Simulation summary

compound; symmetry; case; method; remark; result; observed
monoclinic Li2Mn3SbO8; C2/m; -; vdW-DF; -; cell volume per atom 11.7 Å^3/atom; -
orthorhombic ordered ZnS0.25Te0.75; Pmm2; -; Stillinger-Weber (force field); -; bulk modulus K 73 GPa; -
tetragonal Ru2Co2Cu3Al7; P4mm; -; AM05; -; magnetization M 0.00 μB per atom; -
Co3Cu2; P3m1; -; DFT-PBE; -; "density of electronic states g(E) within roughly 0.2 eV on either side of the Fermi level 0.831 states/eV per atom; spin polarization P close to the Fermi level -59.86 %; maximum local spin moment 1.633 μB"; -
rhombohedral AlVO3; R3c; -; DFT (LDA); -; "crystallographic density D_x 4.660 g cm⁻³; mean nearest-neighbour (NN) spacing 1.869 angstrom; a 4.853 angstrom; cell length c 13.20 angstrom; average nearest-neighbor distance at the 6-coordinate V site 1.977 angstrom"; -
rhombohedral Hf2Ti2N3; R3m; -; MACE-MPA-0 (machine-learned potential); -; cell volume per atom 12.0 Å^3/atom; -
Ba2Si; Fm-3m; -; r2SCAN+D3(BJ); -; bulk modulus K 23 GPa; -
CuAu-ordered In0.5Ga0.5Sb; -; (110)-plane biaxial strain: -4.5%, cell clamped out of plane; DFT-PBE; -; "strain energy 43.60 meV atom⁻¹; average in-plane stress (σ_xx + σ_yy)/2 (tensile > 0) -5.148 GPa"; -
MnBiSbTe4; -; sheet; PBE+U; -; E_vac − E_VBM 4.73 eV; -
BiO2; Fm-3m; -; DFT-PBEsol; -; cell volume per atom 13.4 Å^3/atom; BiO2 (P21/m): volume = 23.80 Å³/atom (298 K, diffraction)
orthorhombic NiAuSn8; C222; (100)-plane biaxial strain: -1.2%; SevenNet-l3i5 (machine-learned potential); -; cell volume per atom 24.6 Å^3/atom; -
CsLaNb2O7; P4/mmm; -; HSE06@PBE; -; computed energy gap 3.50 eV; -
D023 HfAl3; I4/mmm; -; LAK; -; density of electronic states g(E) within roughly 0.2 eV on either side of the Fermi level 0.269 states/eV per atom; -
trigonal TiSn2SSe5; P3m1; -1.5% uniaxial deformation along [11-20]; PET-OMat-S+D3(BJ) (machine-learned potential); -; cell volume per atom 23.5 Å^3/atom; -
MnGe; P213; -; DFT (LDA); -; "density of electronic states g(E) within roughly 0.2 eV on either side of the Fermi level 0.473 states/eV per atom; spin polarization P close to the Fermi level -16.24 %; maximum local spin moment 2.236 μB"; ordered moment = 1.81 μB (for Mn, in a model of a helix of constant moment, at 1.8 K, by neutron diffraction, on a powder)
Zr2MoN3; P-3m1; -; PET-MAD-S 1.6 (machine-learned potential); -; "elastic stiffness constant C44 164.0 GPa; Poisson's ratio (Voigt–Reuss–Hill average) 0.336; longitudinal sound speed in the polycrystalline material 6.754 km s⁻¹; S-wave velocity of the polycrystalline material 3.357 km s⁻¹; elastic-constant Debye temperature T_D 497.5 K"; -
tetragonal MgGeO2; P4mm; -; HSE06@PBE; -; computed lowest direct bandgap 2.295 eV; -
SnSe; -; sheet; PET-OMat-S (machine-learned potential); -; lowest optical phonon frequency at Γ (imaginary shown as negative) 44.57 cm^-1; -
orthorhombic Ge5Si; Imm2; (001)-plane biaxial strain: +1.5%; DFT-r2SCAN; -; "hole effective mass (harmonic mean over directions) 0.074 m₀; strain energy 4.479 meV atom⁻¹; average in-plane stress (σ_xx + σ_yy)/2 (tensile > 0) 2.097 GPa"; -
FeCoPdNi; Pmmm; +1.2% shear strain between [001] and [100]; DFT-PBEsol; -; "density of electronic states g(E) within roughly 0.2 eV on either side of the Fermi level 0.727 states/eV per atom; spin polarization P close to the Fermi level -61.18 %; maximum local spin moment 2.848 μB; strain energy 0.704 meV atom⁻¹; shear component of the stress tensor 1.621 GPa"; -
tetragonal Ba2TiSnO6; P4/mmm; -; DFT-PBE; doubtful; hole effective mass (harmonic mean over directions) 1.293 m₀; -
trigonal GeBiGa3Te7; P3m1; (0001)-plane biaxial strain: +1.5%, cell clamped out of plane; DFT-PBEsol; doubtful: the average over energy may be far from the value at the Fermi level itself, and can even change the other way; density of electronic states g(E) within roughly 0.4 eV on either side of the Fermi level 0.341 states/eV per atom; -
Mg6SnZnSe8; C2/m; -3% biaxial strain in the (001) plane; HSE06@PBE; -; computed lowest direct bandgap 2.097 eV; -
Gd2CuO4; I4/mmm; -; SCAN; -; maximum local spin moment 6.828 μB; -
orthorhombic CsSbI4; Cmmm; -; DFT-PBEsol; -; cell volume per atom 52.8 Å^3/atom; -
Pd2Au3; P4/mmm; -; PET-OMat-S (machine-learned potential); -; cell volume per atom 16.9 Å^3/atom; -
monoclinic ZrSi5C3Ge3; Pm; P = 8 GPa; DFT-PBEsol; -; "longest Ge–X distance (X = first-shell neighbor) 3.005 angstrom; volume change -6.250 %"; -
tetragonal MoPd2NiGe2; P-4m2; -; DFT-PBEsol; -; ΔH_f -0.18 eV atom⁻¹; -
tetragonal VNbO4; I-4m2; alternating spin-up and spin-down (110) planes; DFT-PBE; -; maximum local spin moment 1.199 μB; -
trigonal ordered Cd0.5Zn0.5S0.5Se0.5; P3m1; -; RPBE; -; ΔH_f -0.61 eV atom⁻¹; -
CaBrCl; P2/m; -; DFT-PBEsol; -; hole effective mass (harmonic mean over directions) 2.053 m₀; -
rock-salt CdTe; Fm-3m; -; DFT (LDA); -; ΔH_f -0.26 eV atom⁻¹; CdTe (F-43m): formation enthalpy = -102 kJ/mol (293 K)